Calculated properties

formula & symmetry & case & functional & remark & result & experiment \\
\hline
HgKRbP & P6$_3$mc & - & r²SCAN & - & average DOS within approximately ±0.2 eV of the Fermi level 0.729 states/eV per atom & - \\
chalcopyrite ZnGeAs2 & I-42d & +1.2% biaxial strain in the (001) plane & PBEsol & without LO-TO splitting & ω$_{max}$(Γ) 264 cm^-1 & unstrained ZnGeAs2 (I-42d): highest zone-centre phonon 276 cm⁻¹ (room-temperature micro-Raman) \\
Hf$_3$MgO$_4$ & Pm$\bar{3}$m & - & MACE-MPA-0 (machine-learned potential) & without LO-TO splitting & ω$_{max}$(Γ) 418 cm^-1 & - \\
Na3TeO3F3 & R3 & at 12 GPa & MACE-MPA-0+D3(BJ) (machine-learned potential) & - & volume 11.7 A^3/atom & - \\
V8MoWAl2 & I4/mmm & - & vdW-DF3-opt1 & - & formation energy per atom -0.11 eV atom⁻¹ & - \\
Al5InSbAs5 & Cm & - & r²SCAN & doubtful & CBM effective mass 0.20 m₀ & - \\
NbTaVC$_3$ & C2 & - & HSE12s & - & volume 10.3 A^3/atom & - \\
Ag$_{2}$CdVS$_{2}$Te$_{2}$ & Fmm2 & - & PET-OMat-S (machine-learned potential) & - & VRH shear modulus G 11.94 GPa; Hill Young's modulus E$_H$ 32.93 GPa; Poisson's ratio from the Hill-averaged bulk and shear moduli 0.378; longitudinal sound velocity v$_l$ (polycrystalline) 3.396 km/s; v$_t$ (polycrystal) 1.502 km/s; Debye characteristic temperature from elastic data 167.5 K & - \\
Sn2S2SeTe & Pm & - & HSE06+D3(BJ) & - & calculated band gap 0.47 eV & - \\
MnZn6CoN2 & I4/mmm & - & PBEsol+SOC & doubtful: the cell and its end members may not have kept one structure & E$_{mix}$ (ref. Zn$_3$CoN and MnZn$_3$N, both P4/mmm) -10.54 meV per atom & - \\
YZrLi2 & Fm-3m & - & r²SCAN & - & volumetric mass density 3.605 g/cm3; average nearest-neighbor distance ⟨d$_{NN}$⟩ 3.073 Å; lattice constant a 7.097 Å; ⟨d⟩ from the Li site to its 8 NNs 3.073 Å & - \\
Al$_2$GaInN$_4$ & P$\bar{4}$2m & +2.4% biaxial strain in the (110) plane & PBEsol & - & energy relative to the unstrained structure 15.15 meV per atom; mean in-plane stress (negative in compression) 8.504 GPa & - \\
In$_2$La$_2$O$_2$Se$_3$S & Pmc2$_1$ & - & PBEsol & without LO-TO splitting & ω$_{max}$(Γ) 538 cm^-1 & - \\
In$_4$CdP$_4$Se & R3m & - & SevenNet-0 (machine-learned potential) & - & volume 27.1 A^3/atom & - \\
Ga$_2$Ir & Fm$\bar{3}$m & - & SevenNet-0 (machine-learned potential) & without LO-TO splitting & ω$_{max}$(Γ) 165 cm^-1 & - \\
CsLaIn2I6 & R3 & - & PBEsol & - & incompressibility 10 GPa & - \\
dehydroxylated pyrophyllite (Al$_2$Si$_4$O$_{11}$) & P$\bar{1}$ & - & SCAN+rVV10 & - & calculated band gap 4.64 eV & - \\
ZnCdMg$_4$O$_6$ & P$\bar{3}$m1 & -2.4% uniaxial strain along [0001], other dimensions held & r²SCAN & - & energy relative to the unstrained structure 6.458 meV per atom; longitudinal stress in uniaxial tension (+) or compression (−) -8.376 GPa & - \\
Ag2HgGeS4 & I-42m & -3% biaxial strain in the (001) plane & PBEsol & - & energy relative to the unstrained structure 7.023 meV per atom; mean in-plane stress (negative in compression) -1.712 GPa & - \\
Pt$_4$Ge$_4$TeS$_3$ & R3 & - & PBEsol & - & reciprocal of the direction-averaged inverse hole effective mass 0.285 m₀; VRH shear modulus G 76.31 GPa; Hill Young's modulus E$_H$ 194.4 GPa; highest Gamma-point phonon wavenumber of the calculated cell 320.7 cm^-1; E$_{mix}$ (ref. PtGeTe and PtGeS, both P213) 52.14 meV per atom; Poisson's ratio from the Hill-averaged bulk and shear moduli 0.274 & - \\
Ga$_2$SiTe & I$\bar{4}$2d & - & GLLB-SC & doubtful & CBM effective mass 0.17 m₀ & - \\
WHfSi & P4/nmm & - & PET-OMat-S (machine-learned potential) & - & volume 17.1 A^3/atom & - \\
β-selenium(IV) oxide & - & +1.6% biaxial strain in the (001) plane, other dimensions held & PBE0 & - & calculated band gap 5.74 eV & - \\
TaB & Cmcm & +1.5% uniaxial strain along [001], other dimensions held & HSE06 & without LO-TO splitting & ω$_{max}$(Γ) 586 cm^-1 & - \\
SnTiScN & P6$_3$mc & - & PBEsol & - & resistivity ρ at 300 K 17.8 μΩ cm & - \\
Zn$_6$S$_5$Te & P3m1 & - & LC-ωPBE & - & calculated band gap 5.92 eV & - \\
PtPdGe & P4/nmm & - & PBEsol & - & wavenumber of the lowest-lying optical phonon at the Brillouin zone centre (negative if imaginary) 60.23 cm^-1 & - \\
InAuRhY & Pmmm & - & r²SCAN & - & average DOS within approximately ±0.2 eV of the Fermi level 0.452 states/eV per atom; mean Fermi velocity ⟨v$_F$⟩ 6.413 10⁵ m/s; unscreened plasma energy averaged over polarisation directions 5.620 eV; direction-averaged ρλ 12.16 10⁻¹⁶ Ω m² & - \\
Bi$_2$Cu$_2$O$_2$SSe & P4mm & +2.4% uniaxial strain along [001], other dimensions held & PBEsol+D3(BJ) & - & energy relative to the unstrained structure 3.014 meV per atom; longitudinal stress in uniaxial tension (+) or compression (−) 2.694 GPa & - \\
PtRb$_2$F$_4$Cl$_2$ & I4/mmm & - & r²SCAN & - & CBM effective mass 0.77 m₀ & - \\
Al$_2$GaP$_3$ & P3m1 & -3.6% biaxial strain in the (0001) plane & PET-MAD-S 1.6+D3(BJ) (machine-learned potential) & - & energy relative to the unstrained structure 32.91 meV per atom; mean in-plane stress (negative in compression) -7.705 GPa & - \\
MgCdZnS3 & P1 & - & r²SCAN & - & CBM effective mass 0.22 m₀ & - \\